We ran HSE on Y₄Ba₃O₉ (space group R3) and found that its calculated widest gap near the Fermi level is 4.858 eV and its calculated gap between filled and empty levels is 4.858 eV. In experiments on it, the band gap is 5.59 eV (powder, diffuse reflectance). When MgZn2S3 (space group Cm) is calculated with HSE, the calculated widest gap near the Fermi level is 3.714 eV and the calculated gap between filled and empty levels is 3.714 eV. When a V_Hf⁰ center (site 1 of 2) in a sheet of PtHf₃S₈ (periodic cell with 36 atoms) is calculated with HSE, the calculated widest gap near the Fermi level is 1.784 eV and the calculated gap between filled and empty levels is 1.784 eV. We ran r²SCAN on a neutral Sc vacancy (site 1 of 2) in ScAlN2 (space group P2/m) (24-atom cell) (remark: doubtful: the moment doesn't fit the electron count, so bands are partly filled on this k-mesh) and found that its calculated widest gap near the Fermi level is 0.978 eV and its calculated gap between filled and empty levels is 0.000 eV.